crystal, symmetry, system, lab value, functional, result
Li2AgAl, F-43m, -, -, PBEsol, density of states within about 0.2 eV of the Fermi energy 0.322 states/eV per atom; mean Fermi velocity ⟨v_F⟩ 9.990 10⁵ m/s; G_Hill 30.75 GPa; polycrystalline Young's modulus (Hill) 77.95 GPa; elastic constant C11 74.19 GPa; elastic constant C12 46.72 GPa
SnP3, R-3m, -, -, RPBE, density of states within about 0.2 eV of the Fermi energy 0.238 states/eV per atom
NbN, Fm-3m, -, -, revTPSS, density of states within about 0.2 eV of the Fermi energy 0.434 states/eV per atom; mean Fermi velocity ⟨v_F⟩ 8.892 10⁵ m/s
CaPd2Si2, I4/mmm, -, -, r²SCAN, density of states within about 0.2 eV of the Fermi energy 0.496 states/eV per atom; Drude plasma energy ħω_p averaged over directions 5.414 eV; in-plane Drude plasma frequency 5.320 eV; unscreened plasma frequency along c 5.596 eV; orientationally averaged ρλ figure of merit 10.83 10⁻¹⁶ Ω m²; ρλ figure of merit for basal-plane transport 10.52 10⁻¹⁶ Ω m²
diamond cubic elemental tin, -, uniaxial strain ∥ [110]: -0.8%, "unstrained Sn (I41/amd): Young's modulus 53.94 GPa (polycrystal, 298 K), Poisson's ratio 0.36; unstrained Sn (tetragonal, I41/amd): shear modulus 20.4 GPa (polycrystal)", PBEsol, density of states within about 0.2 eV of the Fermi energy 0.069 states/eV per atom; G_Hill 21.87 GPa; polycrystalline Young's modulus (Hill) 56.09 GPa; E_strained − E_unstrained 0.357 meV/atom; applied uniaxial stress (σ > 0 for tension) -0.254 GPa; ν_VRH 0.282
bcc elemental lithium, -, -, plasma energy 6.4 eV (Drude fit to optical data), PBE+D3(BJ), density of states within about 0.2 eV of the Fermi energy 0.480 states/eV per atom; mean Fermi velocity ⟨v_F⟩ 8.378 10⁵ m/s; Drude plasma energy ħω_p averaged over directions 6.715 eV; orientationally averaged ρλ figure of merit 9.442 10⁻¹⁶ Ω m²
Hf4CN3, Pm-3m, on the lattice of Ti4CN3, -, PBEsol, density of states within about 0.2 eV of the Fermi energy 0.215 states/eV per atom
rock-salt titanium(IV) carbide, Fm-3m, -0.8% isotropic strain within the (110) plane, -, r²SCAN, density of states within about 0.2 eV of the Fermi energy 0.130 states/eV per atom; Drude plasma energy ħω_p averaged over directions 3.822 eV; orientationally averaged ρλ figure of merit 23.30 10⁻¹⁶ Ω m²; E_strained − E_unstrained 2.310 meV/atom; direction-averaged in-plane stress σ_ip (positive for tension) -4.693 GPa